First-principles data

At the DFT (r2SCAN) level, tungsten trisulphide (No. 221) shows an elastic constant C44 of 24.31 GPa, a Hill-averaged Poisson ratio of 0.312, a speed of sound (longitudinal, polycrystalline) of 5.904 km s⁻¹, an aggregate shear-wave velocity V_S of 3.087 km s⁻¹ and a Θ_D (elastic) of 350.0 K.

At the MACE-MPA-0 (machine-learned potential) level, SrCeH6 (No. 166) shows an elastic constant C44 of 45.83 GPa.

At the DFT (LDA) level, 2H-gallium(III) antimonide shows an elastic constant C44 of 27.29 GPa, a Hill-averaged Poisson ratio of 0.246, a Vickers hardness H_V from an empirical formula of 5.146 GPa, a speed of sound (longitudinal, polycrystalline) of 4.203 km s⁻¹, an aggregate shear-wave velocity V_S of 2.439 km s⁻¹ and a Θ_D (elastic) of 266.2 K. When GaSb (F-43m) is measured, the longitudinal speed of sound is 4.26 km/s (298 K), the transverse speed of sound is 2.52 km/s and the Debye temperature is 269 K (from the low-temperature elastic constants, on a single crystal). When GaSb (sphalerite, F-43m) is measured, the Poisson's ratio is 0.3. When GaSb (zincblende, F-43m) is measured, the hardness is 450 kgf/mm², or 4.41 GPa.

At the PET-OMat-S (machine-learned potential) level, Al3AsSb2 (P3m1) shows an elastic constant C44 of 27.16 GPa, a Hill-averaged Poisson ratio of 0.258, a Vickers hardness H_V from an empirical formula of 4.593 GPa, a speed of sound (longitudinal, polycrystalline) of 4.858 km s⁻¹, an aggregate shear-wave velocity V_S of 2.773 km s⁻¹ and a Θ_D (elastic) of 302.4 K.